Calculated properties

ScGa (Pm-3m) was studied in r²SCAN+rVV10, where its formation energy equals -0.65 eV per atom. RaSnF₆ (R-3) was studied in r2SCAN, where its formation energy equals -3.35 eV per atom. GeTe (germanium monotelluride) (R-3m) was studied in r²SCANh, where its formation energy equals -0.06 eV per atom. In experiments on GeTe (R3m), the formation enthalpy is -49.5 kJ/mol (powder, 298 K). Within HSE06+D3, cinnabar cadmium telluride is found to have a formation energy of -0.41 eV per atom. As measured, CdTe (zincblende, F-43m) has a formation enthalpy of -100 kJ/mol, or -0.518 eV/atom. ZnAl₂ (P4/nmm) was studied in r²SCAN+rVV10, where its formation energy equals 0.02 eV per atom. OsW₂Te₄ (P-1) was studied in r²SCAN+rVV10, where its formation energy equals -0.13 eV per atom. Within r²SCAN+U, BaCr₂Si₂O₇ (Pnma) is found to have a formation energy of -2.81 eV per atom. Ni₃PtZn₄ (P4/mmm) was studied in r2SCAN, where its formation energy equals -0.35 eV per atom. Within r2SCAN, TlAsO2 (Pbcm) is found to have a formation energy of -1.08 eV per atom. In₄Te₇Se₃ (Pm) was studied in r²SCAN+rVV10, where its formation energy equals -0.37 eV per atom. Within r2SCAN, SrLaNiO₄ (I4mm) is found to have a formation energy of -2.65 eV per atom. Rb₁₆Th₈Se₂₅ (P1) was studied in r²SCAN+rVV10, where its formation energy equals -1.77 eV per atom. RhGa₈ (C2/m) was studied in r2SCAN, where its formation energy equals -0.14 eV per atom. corundum-type Mg₄Ta₂O₉ was studied in r2SCAN, where its formation energy equals -3.10 eV per atom. Within r2SCAN, NaLiYScSeS₃ (R3m) is found to have a formation energy of -2.00 eV per atom. ThCuPSe (P3m1) was studied in r2SCAN, where its formation energy equals -1.22 eV per atom. OsP₂ (osmium diphosphide) (Cmce) was studied in rev-vdW-DF2, where its formation energy equals -0.17 eV per atom. As measured, OsP2 (Pnnm) has a formation enthalpy of -31.5 kcal/mol (298 K). Pb₃MgS₄ (I-43m) was studied in r2SCAN, where its formation energy equals -0.86 eV per atom. Cu₁₁Zn₃GeS₁₅ (Cm) was studied in r2SCAN, where its formation energy equals -0.45 eV per atom. NbMo₂Ga (Fm-3m) was studied in r2SCAN, where its formation energy equals 0.03 eV per atom. Within r²SCAN+rVV10, MgSe (Cmcm) is found to have a formation energy of -1.41 eV per atom. Experiment gives MgSe (NaCl type (B1), Fm-3m) a formation enthalpy of -272 kJ/mol (298 K). TlBi (P4/mmm) was studied in r²SCAN+rVV10, where its formation energy equals 0.01 eV per atom. MgSiF₆ (magnesium fluorosilicate) (R-3) was studied in r2SCAN, where its formation energy equals -3.61 eV per atom. MoRe₂B (Cmcm) was studied in PBEsol, where its formation energy equals -0.28 eV per atom.